Simulation summary

Cd4ZnTe5 (I-4); DD-PBE0+SOC; calculated widest gap near the Fermi level 1.319 eV; calculated gap between filled and empty levels 1.319 eV [lab value: Cd4ZnTe5 (alloy, F-43m): band gap = 1.57 eV (300 K, optical transmission cut-on)]
Cd2STe (P3m1, No. 156), neutral Te self-interstitial (Te_i), 36-site supercell; DFT-r2SCAN; calculated widest gap near the Fermi level 0.572 eV; calculated gap between filled and empty levels 0.572 eV
InMn2GaO6 (indium manganese gallium oxide) (R3, No. 146); HSEsol (remark: doubtful); calculated widest gap near the Fermi level 1.389 eV
CsGdZnTe3 (cesium gadolinium zinc telluride) (Cmcm, No. 63), neutral Gd vacancy (V_Gd), 36-site supercell; DFT-HSE06 (remark: doubtful: the k-mesh, or the interpolation on it, may be too coarse); calculated widest gap near the Fermi level 1.721 eV [lab value: undoped CsGdZnTe3 (orthorhombic, Cmcm): band gap = 2.12 eV (approximate)]
In2Ga2AlN5 (indium gallium aluminum nitride) (Cm, No. 8), Ge incorporated on the Al sublattice (Ge_Al), with 25% germanium; DFT-HSE06; calculated widest gap near the Fermi level 1.597 eV; calculated gap between filled and empty levels 0.000 eV
Cd3Sn3WO12 (cadmium tin tungsten oxide) (R3, No. 146), neutral O vacancy (V_O) (site 1 of 4), 38-site supercell; DFT-HSE06; calculated widest gap near the Fermi level 2.458 eV; calculated gap between filled and empty levels 2.458 eV
TiMnO4 (titanium manganese oxide) (P21/c, No. 14), neutral Ti-on-Mn antisite defect (Ti_Mn), 36-site supercell; GW (G0W0@r2SCAN); calculated widest gap near the Fermi level 2.095 eV; calculated gap between filled and empty levels 2.095 eV
MgPdCuO4 (magnesium palladium copper oxide) (Imma, No. 74); r2SCAN+D3(BJ); calculated widest gap near the Fermi level 0.329 eV; calculated gap between filled and empty levels 0.329 eV
delafossite LaCuO2 (R-3m), Se substituting for O, 1 in 16; DFT-r2SCAN; calculated widest gap near the Fermi level 2.486 eV; calculated gap between filled and empty levels 2.486 eV
Cs2ZrCl4Br2 (C2/m), neutral Cs vacancy, 36-atom cell; DD-r2SCANH (remark: doubtful: the k-mesh, or the interpolation on it, may be too coarse); calculated widest gap near the Fermi level 4.877 eV; calculated gap between filled and empty levels 0.100 eV
pyrochlore Sc2Si2O7 (Fd-3m, No. 227), Cd incorporated on the Sc sublattice (Cd_Sc), 1 out of 8; DFT-HSE06; calculated widest gap near the Fermi level 5.217 eV; calculated gap between filled and empty levels 0.000 eV; net spin moment of the cell 1 μB; largest spin moment on one atom 0.139 μB
Bi3SbSeTe5 (R3m, No. 160), S incorporated on the Se sublattice (S_Se), 1 out of 4; DD-r2SCANH; calculated widest gap near the Fermi level 0.727 eV; calculated gap between filled and empty levels 0.727 eV
cubic KTaO3, Ag incorporated on the Ta sublattice (Ag_Ta), 1 out of 8; r2SCAN+D3(BJ)-ATM (remark: doubtful); calculated widest gap near the Fermi level 1.456 eV [lab value: undoped KTaO3 (perovskite, Pm-3m): band gap = 3.5 eV (approximate)]
CdGa4O7 (C2/c); DFT-HSE06; calculated widest gap near the Fermi level 3.785 eV; calculated gap between filled and empty levels 3.785 eV
In5AlN6 (P3m1), neutral Al-on-In antisite (site 2 of 5), 36-atom cell; PBEsol0; calculated widest gap near the Fermi level 1.555 eV; calculated gap between filled and empty levels 1.555 eV
MgCdZnTe3 (magnesium cadmium zinc telluride) (Imm2, No. 44), Cl incorporated on the Te sublattice (Cl_Te) (next to 2 Mg and 2 Zn), 1 out of 15; DFT-PBEsol; calculated widest gap near the Fermi level 1.301 eV; calculated gap between filled and empty levels 0.000 eV
LiSrCuF6 (lithium strontium copper fluoride) (P312, No. 149), Cl incorporated on the F sublattice (Cl_F), 1 out of 18; DFT-r2SCAN; calculated widest gap near the Fermi level 5.034 eV; calculated gap between filled and empty levels 1.469 eV
chalcopyrite CuGaTe2 (I-42d, No. 122); HISS; calculated widest gap near the Fermi level 1.823 eV; calculated gap between filled and empty levels 1.823 eV [lab value: band gap = 1.23 eV (chalcopyrite)]
HfSnS3Se (P-1, No. 2), Br incorporated on the Se sublattice (Br_Se), 1 out of 4; HSE06+D3(BJ); calculated widest gap near the Fermi level 1.376 eV; calculated gap between filled and empty levels 0.000 eV
Mg6VZnO8 (magnesium vanadium zinc oxide) (P4/mmm, No. 123), neutral Mg vacancy (Vac_Mg) (site 3 of 3), 32-site supercell; DFT-r2SCAN; calculated widest gap near the Fermi level 0.583 eV; calculated gap between filled and empty levels 0.583 eV
CdHg2ZnS4 (cadmium mercury zinc sulfide) (R3m, No. 160), Ga incorporated on the Zn sublattice (Ga_Zn), 1 out of 4; DFT-HSE06; calculated widest gap near the Fermi level 0.961 eV; calculated gap between filled and empty levels 0.000 eV
SrBi2O6 (P-31m), Mg substituting for Bi, 1 in 6; DFT-HSE06; calculated widest gap near the Fermi level 2.026 eV; calculated gap between filled and empty levels 2.026 eV; net spin moment of the cell 3 μB; largest spin moment on one atom 0.480 μB [lab value: undoped SrBi2O6 (P-31m): optical gap = 2.0 eV (diffuse reflectance)]
LiGaSi2O6 clinopyroxene (C2/c, No. 15), Ge incorporated on the Si sublattice (Ge_Si), 1 out of 8; DFT-HSE06; calculated widest gap near the Fermi level 6.245 eV; calculated gap between filled and empty levels 6.245 eV
WMo2Se3Te3, neutral Te-on-Se antisite defect (Te_Se) (next to 3 Mo) in a sheet, 27-site supercell; DFT (LDA); calculated widest gap near the Fermi level 1.313 eV; calculated gap between filled and empty levels 1.313 eV
Mg3BN3 (P63/mmc), Ge substituting for B, 1 in 8; DFT-r2SCAN; calculated widest gap near the Fermi level 0.580 eV; calculated gap between filled and empty levels 0.580 eV
RbScHgF6 (rubidium scandium mercury fluoride) (P312, No. 149), O incorporated on the F sublattice (O_F), with 5.56% oxygen; DFT-PBEsol (remark: doubtful); calculated widest gap near the Fermi level 2.645 eV
CsCaSbCl6 (P312, No. 149), neutral Cl vacancy (V_Cl), 27-site supercell; DFT-HSE06; calculated widest gap near the Fermi level 2.023 eV; calculated gap between filled and empty levels 2.023 eV; net spin moment of the cell 1 μB; largest spin moment on one atom 0.409 μB
CsK2InCl6 (cesium potassium indium chloride) (R3, No. 146), Se incorporated on the Cl sublattice (Se_Cl) (site 1 of 2), 1 out of 18; DSH (remark: doubtful); calculated widest gap near the Fermi level 4.265 eV
CdSnAsSb (I212121); DFT-HSE06; calculated widest gap near the Fermi level 0.202 eV; calculated gap between filled and empty levels 0.202 eV
BaZrAs2O8 (C2/m), Sn substituting for As, 1 in 8; BEEF-vdW; calculated widest gap near the Fermi level 3.229 eV; calculated gap between filled and empty levels 0.789 eV
ScInGaN3 (scandium indium gallium nitride) (C2/m, No. 12), neutral interstitial H atom (H_i), 24-site supercell; LAK; calculated widest gap near the Fermi level 2.414 eV; calculated gap between filled and empty levels 0.000 eV
Ba6PtS5 (barium platinum sulfide) (C2/m, No. 12); HSEsol; calculated widest gap near the Fermi level 3.406 eV; calculated gap between filled and empty levels 3.406 eV